formula; symmetry; case; method; remark; result; experimental value
YNi2Si2; I4/mmm; -; PET-MAD-S 1.6 (machine-learned potential); -; average volume per atom 14.8 Å3/atom; volume 14.97 Å³/atom (diffraction)
monoclinic Ir₂CoAl₃; No. 12; -2.4% strain applied along the [010] axis; r²SCAN; -; "DOS within ~0.4 eV of EF 0.221 states/eV per atom; spin polarization ratio near the Fermi energy 40.88 %; maximum local spin moment 0.693 μ_B"; -
cubic WAu; No. 221; -; PBEsol; without LO-TO splitting; highest Γ-point phonon frequency 103 cm-1; -
orthorhombic La₂YAl₃O₉; No. 65; -; SevenNet-0 (machine-learned potential); -; average volume per atom 10.8 Å3/atom; -
rhombohedral BiSb₃Se₂Te₄; No. 160; -; HSE06; doubtful: the gap is so narrow that the bands may be crossed or inverted; calculated band gap Eg 0.05 eV; -
orthorhombic Ta₂O₅; No. 65; ε_biax = -1.5% in the (010) plane; HSE06@PBE; -; calculated minimum direct band gap 4.731 eV; unstrained Ta2O5 (Amm2): band gap 4.0 eV (powder, diffuse reflectance)
rhombohedral ScGa₃B₃; No. 160; -; LDA; doubtful: it includes the strain energy of another functional's geometry; E_form 0.32 eV atom⁻¹; -
MnP-type FeAs; No. 62; -; PBE; -; maximum local spin moment 0.936 μ_B; ordered moment 0.5 μB (MnP type, for Fe, double-helical magnetic order)
B1 RbCl; -; ε_biax = -3% in the (001) plane; HSE06; -; calculated band gap Eg 6.41 eV; unstrained RbCl (NaCl structure, Fm-3m): band gap 8.5 eV
cubic ordered Cd₀.₇₅Zn₀.₂₅S; No. 215; ε_biax = -1% in the (001) plane; HSE06@PBE; -; calculated band gap Eg 2.31 eV; -
CuAuO2; R-3m; -; r²SCAN; -; magnetic moment per atom 0.42 μ_B/atom; -
L21 MnCo₂Ge; -; -; SevenNet-l3i5 (machine-learned potential); -; E_form -0.28 eV atom⁻¹; formation enthalpy -126.4 kJ/mol (powder, 298 K, high-temperature direct synthesis calorimetry)
tetragonal Eu₄PdGe₁₂; No. 139; -; PBE+U; -; magnetic moment per atom 0.00 μ_B/atom; -
trigonal ZrTa; No. 164; -; PBE+D3(BJ)-ATM+SOC; -; average volume per atom 20.0 Å3/atom; -
SmCo2Al3; P6/mmm; +1% biaxial strain in the (0001) plane; WC; -; magnetic moment per atom 1.02 μ_B/atom; -
rhombohedral LaBiFe₂O₆; No. 155; ε_biax = -2.4% in the (0001) plane; PBE; -; magnetic moment per atom 0.61 μ_B/atom; -
orthorhombic GeSi₂N₄; No. 74; +1.6% biaxial strain parallel to (001), zero out-of-plane strain; HSE06@PBE; -; calculated minimum direct band gap 2.899 eV; -
monoclinic V₂W₃; No. 12; +3.6% strain applied along the [001] axis; PET-MAD-S 1.6 (machine-learned potential); -; "E(ε) − E(0) 14.94 meV per atom; axial stress under uniaxial loading (tensile positive) 8.613 GPa"; -
orthorhombic ZrS₂; No. 29; -; MACE-MPA-0 (machine-learned potential); -; average volume per atom 20.2 Å3/atom; -
monoclinic ordered In₀.₈₇₅Ga₀.₁₂₅As; No. 6; ε_biax = -2.25% in the (001) plane; MACE-MPA-0 (machine-learned potential); -; average volume per atom 28.1 Å3/atom; -
trigonal NaInBr₄; No. 156; -0.5% strain applied along the [112̄0] axis; PBE+D3(BJ); -; strain averaged over the two transverse directions 0.182 %; -
trigonal Hf₂ZrS₆; No. 164; -; GW (G0W0@PBEsol); -; calculated band gap Eg 1.56 eV; -
trigonal ordered InAs₀.₅Sb₀.₅; No. 156; -; PBE; -; average volume per atom 32.7 Å3/atom; -
tetragonal LuPtNiSi₂; No. 107; -; PBEsol; -; DOS within ~0.2 eV of EF 0.416 states/eV per atom; -